Calculated properties

formula & space group & system & measured & method & mean atomic volume [Å³/atom] \\
\hline
tetragonal Si2CGe & No. 122 & - & - & DFT (PBEsol) & 14.9 \\
rhombohedral KBiO2 & No. 166 & - & KBiO2 (C2/c): volume 18.92 Å³/atom (diffraction) & RPBE & 18.9 \\
orthorhombic PbAs2S4 & No. 62 & at 1.5 GPa & PbAs2S4 (Pnma) at ambient pressure: volume 23.16 Å³/atom (diffraction) & PET-MAD-S 1.6 (machine-learned potential) & 22.3 \\
monoclinic ordered Ge0.75Sn0.25 & No. 8 & - & - & PET-OMAD-S (machine-learned potential) & 25.6 \\
hexagonal TiSiO4 (titanium orthosilicate) & No. 187 & +1% uniaxial strain along [1-100] & - & rigid-ion Morse (force field) & 20.1 \\
monoclinic PdSe2O5 & No. 15 & -2% biaxial strain in the (010) plane & unstrained PdSe2O5 (C2/c): volume 14.49 Å³/atom (193 K, diffraction) & rev-vdW-DF2 & 14.1 \\
zinc-blende gallium mononitride & No. 216 & - & GaN (P63mc): volume 11.52 Å³/atom (diffraction) & GFN1-xTB (tight binding) & 12.9 \\
AlInO3 & R3c & -3% uniaxial strain along [11-20] & - & DFT (LDA) & 9.8 \\